First-principles data

Cu2MoO4 [Fddd]; harmonic phonons in HSE06 (as a correction to r²SCAN's) (remark: relaxed again into space group I4_1/amd); HSE06 hybrid-functional frequency of the top Gamma-point mode excluding the LO shift 980 cm^-1; largest imaginary phonon frequency (HSE06, given as negative, 0 if none) -20 cm^-1; lowest HSE06 optical phonon frequency at Γ (negative if imaginary) 14 cm^-1; minimum phonon frequency over cell-doubling q-points from HSE06 (negative values denote imaginary frequencies) -20 cm^-1; highest HSE06 phonon frequency 981 cm^-1
monoclinic Mg4MnTiO8 [P2/m, no. 10]; harmonic phonons in HSE06 (as a correction to r²SCAN's, with PBEsol+U's Born charges); HSE06 hybrid-functional frequency of the top Gamma-point mode excluding the LO shift 868 cm^-1; largest imaginary phonon frequency (HSE06, given as negative, 0 if none) -274 cm^-1; lowest HSE06 optical phonon frequency at Γ (negative if imaginary) -273 cm^-1; minimum phonon frequency over cell-doubling q-points from HSE06 (negative values denote imaginary frequencies) -274 cm^-1; highest phonon wavenumber from the HSE06 hybrid functional 875 cm^-1
MgFeSi2O6 [C2/c]; harmonic phonons in HSE06 (with PBEsol+U's Born charges); HSE06 hybrid-functional frequency of the top Gamma-point mode excluding the LO shift 1059 cm^-1; largest imaginary phonon frequency (HSE06, given as negative, 0 if none) -26 cm^-1; lowest HSE06 optical phonon frequency at Γ (negative if imaginary) 112 cm^-1; minimum phonon frequency over cell-doubling q-points from HSE06 (negative values denote imaginary frequencies) -26 cm^-1; highest HSE06 phonon frequency 1150 cm^-1
tetragonal FeSb2O4 [P42/mbc, no. 135]; harmonic phonons in HSE06 (with PBEsol+U's Born charges); HSE06 hybrid-functional frequency of the top Gamma-point mode excluding the LO shift 748 cm^-1; largest imaginary phonon frequency (HSE06, given as negative, 0 if none) -110 cm^-1; lowest HSE06 optical phonon frequency at Γ (negative if imaginary) -110 cm^-1; minimum phonon frequency over cell-doubling q-points from HSE06 (negative values denote imaginary frequencies) -106 cm^-1; highest HSE06 phonon frequency 748 cm^-1; vs observed: highest zone-centre phonon = 709 cm⁻¹ (polarised Raman)